Calculated properties

LiFe$_6$Ge$_4$ in R-3m | r²SCAN+rVV10 | net magnetic moment μ: 1.22 Bohr magnetons per atom
CrCdSTe (11-20) surface in P3m1, 7.6 Å film | DFT (PBE) | net magnetic moment μ: 0.75 Bohr magnetons per atom
FePS$_3$ in C2/m | rev-vdW-DF2 | net magnetic moment μ: 0.71 Bohr magnetons per atom
Cr, (111)-oriented slab, about 7 Å thick, with Mn for the outermost Cr | DFT (PBEsol) (remark: doubtful) | net magnetic moment μ: 0.38 Bohr magnetons per atom
MoSn$_2$S$_6$ in C2/m, nanosheet, 2 layers | r²SCAN+rVV10 | net magnetic moment μ: 0.00 Bohr magnetons per atom
FePdNi in Imm2, (010) surface, 5.3 Å film | DFT-LDA | net magnetic moment μ: 1.37 Bohr magnetons per atom
1T-CrTe$_2$ in P-3m1 | RPBE | net magnetic moment μ: 0.81 Bohr magnetons per atom; vs expt.: saturation moment per atom = 0.5667 μB
Ta3Hf2MnSb2 in Pm | DFT (PBE) | net magnetic moment μ: 0.12 Bohr magnetons per atom
CaFe2P2 in I4/mmm, (100) surface, 5.7 Å film | DFT (PBEsol) | net magnetic moment μ: 0.18 Bohr magnetons per atom
FeCo2, (0001) film, about 12 Å thick ({111} on the underlying cubic axes), with Pt for the outermost Co | DFT (PBEsol) | net magnetic moment μ: 1.54 Bohr magnetons per atom
CrCo$_3$O$_8$ in R-3m, nanosheet, 2 layers | PBE+D3(BJ) | net magnetic moment μ: 0.26 Bohr magnetons per atom
L10 NiPt (110) surface in P4/mmm, 5.7 Å film | DFT-LDA | net magnetic moment μ: 0.40 Bohr magnetons per atom